formula, space group, case, method, remark, volume [Å^3/atom], measured
orthorhombic CsRb4I2Cl3, #71, -, LDA, -, 38.9, -
tetragonal HfTa2WO10, #99, -, r2SCAN+SOC, -, 14.3, -
orthorhombic V2Al3Zn3, #21, -, r2SCAN, doubtful, 14.4, -
tetragonal Cs2SeI4, #139, -, SCAN+rVV10, -, 50.1, -
monoclinic SrTiO3, #11, +1.5% uniaxial strain along [001], PBEsol, -, 16.2, unstrained SrTiO3 (Pm-3m): volume = 11.91 Å³/atom (diffraction)
cubic AuPbSb, #216, -, MS-B86bl, -, 26.9, -
orthorhombic Sn2GePb5, #35, -, PBEsol, -, 37.1, -
rhombohedral KSr2O6I, #148, -0.75% biaxial strain in the (11-20) plane, SevenNet-l3i5 (machine-learned potential), -, 16.1, -
monoclinic AlPO4, #4, -1.2% biaxial strain in the (001) plane, LDA, -, 14.0, unstrained AlPO4 (P3121): volume = 12.89 Å³/atom (diffraction)
tetragonal ZrO2, -, -, WC, -, 11.0, volume = 11.16 Å³/atom (diffraction)
rhombohedral ZnS, #160, +4.5% biaxial strain in the (0001) plane, LDA, -, 19.9, "unstrained ZnS (8-layer polytype, P63mc): volume = 19.71 Å³/atom (diffraction)"
tetragonal SrAuGe3, #107, -, HSE06, -, 21.7, -